Calculated properties

crystal; symmetry; theory; average volume per atom [Å³/atom]; experiment
Sr2HfZrO6; I4/m; PBEsol; 14; -
Cs4HfZrIBr11; Cm; PBEsol; 36; -
Hf2S; P6_3/mmc; PBE; 19; -
α-spodumene (LiAlSi2O6); -; SevenNet-0 (machine-learned potential); 10; volume 9.71 Å³/atom (54 K, diffraction)
AlNb2; P6_3/mmc; PBEsol; 17; -
B2 CoGa; -; r²SCAN; 12; volume 11.98 Å³/atom (diffraction)
CV2; Pbcn; PET-OMAD-S (machine-learned potential); 11; volume 10.99 Å³/atom (diffraction)
Mg4AlInB12; Immm; PET-OMAD-S (machine-learned potential); 10; -
GaInN2; R-3m; GFN1-xTB (tight binding); 13; -
Ni2RhTe4; C2/m; PBEsol; 20; -
cubic ZrN; -; WC; 12; volume 11.99 Å³/atom (diffraction)
PdNi; C2/m; PBE; 13; -
Li4SiCPN3; Amm2; PBEsol; 16; -
SnHfO4; Cmmm; PBEsol; 12; -
Na2Au; I4/mcm; LDA; 23; volume 25.31 Å³/atom (diffraction)
HgZnTe2; P3m1; PBEsol; 31; -
thortveitite-type Cd2V2O7; -; PBEsol; 14; Cd2V2O7 (P-1): volume 12.79 Å³/atom (296 K, diffraction)
Co2GeSi; C2/m; MACE-MPA-0 (machine-learned potential); 13; -
GaB5Sb6; Cm; MACE-MPA-0 (machine-learned potential); 20; -
Hf3Si3N8; P-6; PBE; 14; -
SnGe; P63mc; PBE; 30; -
SnGeSi4; Cm; PBEsol; 24; -
Nb3Co3Ni5; Cm; MACE-MPA-0 (machine-learned potential); 13; -
In2Al5AsP6; Cm; PET-MAD-S 1.6 (machine-learned potential); 22; -
zinc-blende CdTe; -; PBE; 36; volume 34.01 Å³/atom (diffraction)
SrPbO3; Imma; r²SCAN; 15; SrPbO3 (Pnma): volume 14.54 Å³/atom (diffraction)
Al3GaAs4; P-43m; GFN1-xTB (tight binding); 22; -
MgSc; P4/mmm; LDA; 22; -
BaScAlB2O7; R3; MACE-MPA-0+D3(BJ) (machine-learned potential); 16; -
MgC2; I4/mmm; PBE; 12; -
CoNi; P-6m2; PBEsol; 10; -
tetragonal BiOI; P4/nmm; PBE+D3(BJ); 24; volume 24.34 Å³/atom (295 K, diffraction)